ZnCd₃As₄P₄ in #1 by DFT-LDA → calculated energy gap 0.5 eV
NaGaO₂ in #166, (0001) biaxial strain, ε∥ = +3%, ε⊥ = 0 by r2SCAN meta-GGA → average nearest-neighbor distance 2.139 Å, shortest Na nearest-neighbour distance 2.401 Å, longest Na–neighbour distance in the first coordination sphere 2.401 Å
Pt₃SSe₃Te₂ in #156 by r2SCAN+D3(BJ) → density of electronic states g(E) within roughly 0.2 eV on either side of the Fermi level 0.233 states/eV per atom
ZnAlAsO in Pca21 by DFT-LDA → enthalpy of formation -1.1 eV/atom
TiIrCo₂ in #123, in the TiIrPt₂ lattice by r2SCAN meta-GGA (remark: doubtful) → net magnetic moment μ 0.7 μB/atom
ordered CdS₀.₅Te₀.₅ in #160 by r2SCAN+D3(BJ) → calculated energy gap 0.5 eV
Rh2NiAl3 in P4/mmm by HSE06 hybrid DFT → calculated energy gap 0.0 eV
Ni3Cu2Ge in Cmmm by HSEsol (remark: without LO-TO splitting) → maximum zone-center phonon frequency (no LO-TO splitting) 282 cm⁻¹
15R-SiC, under uniaxial strain of +0.8% in the [112̄0] direction by HSE06 hybrid DFT → cell length a 3.076 Å, cell parameter along the c axis 37.68 Å, crystallographic density Dx 3.220 g/cm³, average nearest-neighbor distance 1.882 Å, shortest C nearest-neighbour distance 1.881 Å, longest C–neighbour distance in the first coordination sphere 1.891 Å [experimental value: unstrained SiC (15-layer polytype, R3m): a = 3.08, c = 37.7 Å; unstrained SiC (15R, R3m): density 3.21 g/cm³]
MgZn₂O₃ in #71 by TM (remark: doubtful: it includes the strain energy of another functional's geometry) → enthalpy of formation -1.9 eV/atom
KRbSrZn2Se4 in Cm by r2SCAN meta-GGA → electron band mass 0.25 m_0
Ti₄Cr in #87, under biaxial strain of +1.5% in the (001) plane by DFT (PBEsol) → lattice strain perpendicular to the (001) planes -1.054 %
Sc₄Ag₄Al₃Ga in #44 by optPBE-vdW → mean atomic volume 19 Å³/atom
Ti₃Ru₄Cu in #166 by r2SCAN meta-GGA → mean atomic volume 14 Å³/atom
NbPd in #129 by DFT-LDA → lowest ω_opt(Γ) (< 0 if imaginary) 137.3 cm⁻¹
Nb₃Mo₂Rh in #123 by WC → density of electronic states g(E) within roughly 0.4 eV on either side of the Fermi level 0.734 states/eV per atom